Computed values

According to r2SCAN+rVV10 with HSE06 band edges, Fm-3m Ir2P(111) on P63mc PbI2(0001) [4H polytype] (remark: this method failed a lab check: a barrier's change between two metals on one substrate) has an n-type SBH of 0.96 eV. At the r2SCAN meta-GGA level, a neutral Al vacancy in Ru<sub>3</sub>Al<sub>2</sub>B<sub>2</sub> (space group Cmmm) (Al-rich) shows an unrelaxed defect formation energy of 2.94 eV. According to r2SCAN meta-GGA, La5Pt2Si2 (space group Cmce) has an EFG tensor eigenvalue V<sub>zz</sub> for Pt of -4.63 ×10²¹ V/m² and an asymmetry parameter of the electric field gradient at Pt of 0.51. At the r2SCAN+rVV10 level, GeAsSe (space group Pnna) shows a 1D u<sub>rms</sub>(Ge) at 0 K of 0.043 Å, a 1D u<sub>rms</sub>(As) at 0 K of 0.044 Å and a 1D u<sub>rms</sub>(Se) at 0 K of 0.049 Å. According to r2SCAN+rVV10, cubic Si(111) on top of tetragonal TeO<sub>2</sub>(110) has a work of separation per unit area of 1.98 J/m2 and an interfacial dipole of 0.87 eV. At the r2SCAN meta-GGA level, ZnVO<sub>3</sub>F (space group P2<sub>1</sub>/m) shows a 1D u<sub>rms</sub>(Zn) at 298 K of 0.099 Å, a 1D u<sub>rms</sub>(V) at 298 K of 0.067 Å, a 1D u<sub>rms</sub>(O) at 298 K of 0.093 Å and a 1D u<sub>rms</sub>(F) at 298 K of 0.100 Å. At the r2SCAN meta-GGA level, the GaAs–a-AlO<sub>1.09</sub>N<sub>0.27</sub> interface (remark: a learned potential made the glass; this method failed its lab check) shows a mass density of the insulator of 2.942 g/cc and an insulator ε<sub>∞</sub> of 2.980. According to r2SCAN meta-GGA, the 197Au Mössbauer spectrum of Sc3Au2Ga (space group P4/mmm) has an electric quadrupole splitting at the gold nucleus of -0.01 mm/s. According to r2SCAN with HSE06 band edges, a Ti antisite on the Al site in MgAl<sub>2</sub>TiO<sub>6</sub> (space group R3) (site 3a at 0 0 0.21, in the growth that favours it most) has a formation energy at the VBM for charge state 0 of 0.39 eV. According to r2SCAN with HSE06 band edges, F on O's site in Ba2InNbO6 (space group Fm-3m) (remark: further charges may be stable) has a (+/0) CTL below the CBM of 0.84 eV. According to r2SCAN+rVV10, Li (space group Im-3m) has a longitudinal sound velocity of 5.91 km/s, a transverse sound velocity v<sub>t</sub> of 2.88 km/s and a Debye temp. of 312 K. Experimentally, it has a longitudinal speed of sound of 6030 m/s, or 6.03 km/s, a transverse speed of sound of 2.29 km/s (polycrystal, 295 K, ultrasonic pulse-echo) and a Debye temperature of 344 K (bcc). At the r2SCAN meta-GGA level, the 197Au Mössbauer effect in PdCu<sub>3</sub>Au<sub>3</sub> (space group R-3) shows an electric quadrupole splitting at the gold nucleus of 0.23 mm/s, an EFG tensor eigenvalue V<sub>zz</sub> for Au of 1.96 ×10²¹ V/m² and an asymmetry parameter of the electric field gradient at Au of 0.82. At the r2SCAN meta-GGA level, BaAu<sub>6</sub>Al (space group R-3m) shows a magnitude of e²qQ/h at the Au site of 162 MHz and a highest ν<sub>NQR</sub>(Au) of 81.2 MHz. According to r2SCAN with spin–orbit coupling, LaMnAuGe<sub>2</sub> (space group I-4m2) has a local orbital moment on La for spin quantisation along the c axis of 0.004 μB, a local orbital moment on Mn for spin quantisation along the c axis of 0.010 μB, a local orbital moment on Au for spin quantisation along the c axis of 0.021 μB, an orbital contribution to the La magnetic moment with spins oriented along the a axis of 0.001 μB, an orbital contribution to the Mn magnetic moment with spins oriented along the a axis of 0.011 μB and an orbital contribution to the Au magnetic moment with spins oriented along the a axis of 0.010 μB. According to r2SCAN with HSE06 band edges, a Rh self-interstitial in Ba<sub>4</sub>RhSbO<sub>8</sub> (space group Cmmm) (in the growth that favours it most) (remark: further charges may be stable) has an E<sub>form</sub> (E<sub>F</sub> at midgap) of 3.98 eV. According to r2SCAN meta-GGA, BaGeB2S6 (space group P1) has a r.m.s. amplitude of vibration of barium parallel to the a axis at 298 K of 0.109 Å, a √⟨u_b²⟩ of Ba at 298 K of 0.120 Å, a √⟨u_c²⟩ of Ba at 298 K of 0.117 Å, a r.m.s. amplitude of vibration of germanium parallel to the a axis at 298 K of 0.087 Å, a √⟨u_b²⟩ of Ge at 298 K of 0.085 Å and a √⟨u_c²⟩ of Ge at 298 K of 0.078 Å. At the r2SCAN meta-GGA level, Y<sub>3</sub>Ir<sub>2</sub>PtZn<sub>3</sub> (space group P-62m) shows an EFG tensor eigenvalue V<sub>zz</sub> for Pt of 3.22 ×10²¹ V/m² and an asymmetry parameter of the electric field gradient at Pt of 0.00. At the r2SCAN meta-GGA level, the 193Ir Mössbauer spectrum of Y2IrPt3Ge4 (space group P-4m2) shows an electric quadrupole splitting at the iridium nucleus of -1.92 mm/s, an EFG tensor eigenvalue V<sub>zz</sub> for Ir of -12.4 ×10²¹ V/m² and an asymmetry parameter of the electric field gradient at Ir of 0.00. At the r2SCAN with HSE06 band edges level, a Sn-for-Bi substitution in BiSb<sub>3</sub>O<sub>9</sub> (space group P2<sub>1</sub>/m) (in equilibrium with the phases into which the crystal would decompose) shows a formation energy at the VBM for charge state +1 of -0.31 eV. At the r2SCAN meta-GGA level, the 197Au Mössbauer spectrum of BaPdPtAu3 (space group P-6m2) shows an electric quadrupole splitting at the gold nucleus of 3.16 mm/s, an EFG tensor eigenvalue V<sub>zz</sub> for Au of 28.5 ×10²¹ V/m² and an asymmetry parameter of the electric field gradient at Au of 0.53. At the HSE06 hybrid DFT level, Y<sub>5</sub>Ir<sub>2</sub>O<sub>12</sub>(100) (space group C2/m) (terminated by 2 Y over 2 O, from the bulk band edges) shows a surface ionisation energy of 3.40 eV. According to r2SCAN with spin–orbit coupling, YMnInTe<sub>3</sub> (space group Cmcm) has a Mn orbital moment for magnetization along [1 −0.54 0] of 0.041 μB and a Mn orbital moment for magnetization along [1 0.15 0] of 0.040 μB. According to r2SCAN with HSE06 band edges, a Mg-for-Ga substitution in gallium iodate (space group P6<sub>3</sub>) (in equilibrium with the phases into which the crystal would decompose) has an E<sub>form</sub> (E<sub>F</sub> at midgap) of 0.34 eV. At the r2SCAN meta-GGA level, YSc2Hf (space group C2/m) shows an EFG tensor eigenvalue V<sub>zz</sub> for Y of 4.93 ×10²¹ V/m², an asymmetry parameter of the electric field gradient at Y of 0.36, an EFG tensor eigenvalue V<sub>zz</sub> for Hf of 7.63 ×10²¹ V/m², an asymmetry parameter of the electric field gradient at Hf of 0.63, a magnitude of e²qQ/h at the Hf site of 622 MHz and a highest ν<sub>NQR</sub>(Hf) of 128 MHz. According to r2SCAN meta-GGA, amorphous Fe44Co30B21C5 (remark: a learned potential made the glass) has a Young's modulus of 162.857 GPa. According to r2SCAN with spin–orbit coupling, V<sub>5</sub>Mn<sub>3</sub> (space group P4/mmm) has a magnetic anisotropy energy density of -0.046 MJ/m³ and a magnetic anisotropy energy (MAE) of -0.0036 meV per magnetic atom. At the r2SCAN+rVV10 level, HgIn<sub>2</sub>I<sub>8</sub> (space group C2/m) shows an EFG tensor eigenvalue V<sub>zz</sub> for Hg of 11.2 ×10²¹ V/m², an asymmetry parameter of the electric field gradient at Hg of 0.00, a magnitude of e²qQ/h at the Hg site of 105 MHz and a highest ν<sub>NQR</sub>(Hg) of 52.4 MHz. According to HSE06 with spin–orbit coupling, Sn5Se7 (space group C2/m) has an intrinsic Seebeck coefficient at 300 K of -6 μV/K, an intrinsic Seebeck coefficient at 600 K of 2 μV/K and an intrinsic Seebeck coefficient at 900 K of 8 μV/K. According to r2SCAN meta-GGA, zinc oxide (space group R3m) has a polaron effective mass m<sub>p</sub>* (holes) of 2.9 m_0. According to r2SCAN with HSE06 band edges, a Nb-for-Zr substitution in PZT 50/50 (space group P4mm) (remark: further charges may be stable) has a (+/0) CTL above the VBM of 2.96 eV and a (+/0) CTL below the CBM of 0.52 eV. According to r2SCAN with spin–orbit coupling, Co<sub>5</sub>Pd (space group C2/m) has a magnetic anisotropy energy density of 0.073 MJ/m³ and a magnetic anisotropy energy (MAE) of 0.0063 meV per magnetic atom. At the r2SCAN meta-GGA level, Co<sub>4</sub>Si (space group I4/m) shows a Curie point T<sub>c</sub> of 970 K, a T<sub>MF</sub> of 1350 K, a T<sub>CW</sub> of 1350 K, an energy width of the spin-wave spectrum of 667 meV, a spin-wave stiffness of 391 meV Å² and an exchange stiffness coefficient of 19 pJ/m.